We ran DFT (LDA) on bcc cobalt and found that its density of states within about 0.2 eV of the Fermi energy is 1.528 states/eV per atom, its mean Fermi velocity ⟨vF⟩ is 2.999 10⁵ m/s, its spin polarisation in the vicinity of the Fermi level is -80.70 % and its highest spin magnetic moment among all atomic sites is 1.699 μ_B. Measurements on Co (Im-3m) find an ordered moment of 1.7 μB (film, for Co). When FeCo3 [P4/mmm] is calculated with DFT-PBE, the density of states within about 0.2 eV of the Fermi energy is 1.045 states/eV per atom, the mean Fermi velocity ⟨vF⟩ is 3.207 10⁵ m/s, the spin polarisation in the vicinity of the Fermi level is -59.07 % and the highest spin magnetic moment among all atomic sites is 2.412 μ_B. When orthorhombic niobium tungsten oxide (NbWO4) [Cmmm] is calculated with DFT (LDA), the density of states within about 0.2 eV of the Fermi energy is 0.462 states/eV per atom. When orthorhombic PbSiCSn [Pmm2] (+2% uniaxial strain parallel to [010]) is calculated with r2SCAN+rVV10, the density of states within about 0.2 eV of the Fermi energy is 0.259 states/eV per atom and the mean Fermi velocity ⟨vF⟩ is 9.204 10⁵ m/s. When Ag3InGa2C3 [P-62m] is calculated with DFT-PBEsol (remark: doubtful), the density of states within about 0.2 eV of the Fermi energy is 0.124 states/eV per atom. When hexagonal tantalum hafnium selenide (TaHfSe4) [P-6m2] (lattice parameters set to TaMoSe4 values) is calculated with PBE+D3(BJ), the density of states within about 0.2 eV of the Fermi energy is 0.580 states/eV per atom. When hexagonal niobium molybdenum nitride (NbMoN2) [P-6m2] (at 15 GPa) is calculated with DFT-PBEsol, the density of states within about 0.2 eV of the Fermi energy is 0.352 states/eV per atom. We ran DFT-PBEsol on half-Heusler NiZnSb and found that its density of states within about 0.2 eV of the Fermi energy is 0.370 states/eV per atom, its mean Fermi velocity ⟨vF⟩ is 8.601 10⁵ m/s, its directionally averaged bare plasma frequency is 6.723 eV and its (ρλ)_avg over directions is 9.792 10⁻¹⁶ Ω m². When IrCu2Al6 [I4/mmm] (at 3 GPa) is calculated with DFT (LDA), the density of states within about 0.2 eV of the Fermi energy is 0.326 states/eV per atom. When bcc hafnium is calculated with DFT (LDA), the density of states within about 0.2 eV of the Fermi energy is 1.607 states/eV per atom and the mean Fermi velocity ⟨vF⟩ is 4.471 10⁵ m/s. We ran DFT-PBE on rhombohedral antimony [R-3m] (ε_biax = +1% in the (0001) plane) (remark: doubtful) and found that its density of states within about 0.2 eV of the Fermi energy is 0.057 states/eV per atom. When monoclinic ordered Ta0.5Nb0.5C [C2/m] (lattice parameters set to TaNbN2 values) is calculated with rSCAN, the density of states within about 0.2 eV of the Fermi energy is 0.325 states/eV per atom.